At the r²SCANh level, Li2PbGeS4 in I-42m, No. 121 (geometry optimized with r2SCAN) shows a calculated E_g^dir of 3.21 eV. At the DFT (PBEsol) level, fluorite calcium fluoride shows an elastic stiffness coefficient c33 of 166 GPa, an elastic stiffness coefficient c44 of 32.9 GPa and an elastic stiffness coefficient c66 of 32.9 GPa. Measurements on it find a C44 of 33.7 GPa (single crystal, 298 K, adiabatic) and a C66 of 33.8 GPa (fluorite, single crystal). According to r²SCAN+D3, scheelite calcium tungstate has a G_iso of 39.3 GPa, an isotropic Young's modulus of 103 GPa, a polycrystalline Poisson's ratio ν of 0.306, an elastic stiffness coefficient c11 of 159 GPa, an elastic stiffness coefficient c12 of 71.3 GPa and an elastic stiffness coefficient c13 of 49.2 GPa. As measured, CaWO4 (I41/a) has a shear modulus of 37.18 GPa (tetragonal, 295 K, Hill average of measured adiabatic single-crystal elastic constants), a Young's modulus of 96 GPa, a Poisson's ratio of 0.29, a C11 of 141 GPa (scheelite, single crystal, 298 K), a C12 of 55.4 GPa (single crystal, 293 K) and a C13 of 50.4 GPa (single crystal, 293 K). At the r2SCAN meta-GGA level, inverse spinel NiFe2O4 in Imma shows a volume of 10.2 Å³/atom. According to HSE06 hybrid DFT, α-niobium dioxide in I4_1/a, No. 88 has a volume of 11.6 Å³/atom. Experiment gives it a volume of 11.72 Å³/atom (diffraction). At the r²SCAN+rVV10 level, CeCu2Si2 in I4/mmm, No. 139 shows a G_iso of 79.9 GPa, an isotropic Young's modulus of 195 GPa, a polycrystalline Poisson's ratio ν of 0.223, an elastic stiffness coefficient c11 of 222 GPa, an elastic stiffness coefficient c12 of 49.2 GPa and an elastic stiffness coefficient c13 of 77.9 GPa. At the revPBE+D3 level, GdPt in Pnma shows a spin magnetic moment μ_S on the gadolinium atom of 6.95 Bohr magnetons. At the revPBE+D3 level, Ca2AlTaO6 in P21/c shows a formation enthalpy of -3.09 eV atom⁻¹. According to r²SCAN with spin-orbit coupling, inverse spinel magnesium indium sulfide in Imma, No. 74 (geometry optimized with r2SCAN) has a calculated bandgap of 1.52 eV. At the DFT (PBE) level, wurtz-kesterite Li2ZnSnSe4 shows a formation enthalpy of -0.82 eV atom⁻¹. According to HSE06 hybrid DFT, vacancy-ordered double perovskite cesium tellurium iodide has a calculated E_g^dir of 2.34 eV. At the revPBE level, Bi2Mo2O9 in P2_1/c, No. 14 shows a unit-cell parameter a of 12.307 angstrom, a unit cell dimension b of 11.142 angstrom, a unit-cell parameter c of 17.489 angstrom and a lattice angle β of 134.79 degrees.